First-principles data

We ran HISS on trigonal MoCoGaC (space group P-3m1) and found that its computed band gap is 0.00 eV.

We ran HSE06 on YInOSe2 (space group P4/nmm) and found that its computed band gap is 1.64 eV.

When tetragonal Fe3Co3Ni (space group I4mm) is calculated with PBEsol+DMFT, the computed band gap is 0.00 eV.

When Pb2Ti4O9F2 (space group C2/m) is calculated with PBE0, the computed band gap is 4.48 eV. As measured, it has an optical gap of 3.0 eV (at an unstated temperature, by diffuse reflectance spectroscopy).

We ran TASK on GaAl3BN5 (space group R3m) and found that its computed band gap is 3.67 eV.

We ran HSEsol on AuCu I (-0.8% [110] uniaxial strain) and found that its computed band gap is 0.00 eV.

We ran HSE06 on trigonal Mo2Se3Te (space group P3m1) and found that its computed band gap is 1.10 eV. In the lab, Mo2Se3Te (alloy, P63/mmc) shows an optical gap of 1.42 eV (1 layer, photoluminescence peak).

We ran SG4 on hexagonal Hf6CuTe2 (space group P-62m) and found that its computed band gap is 0.00 eV.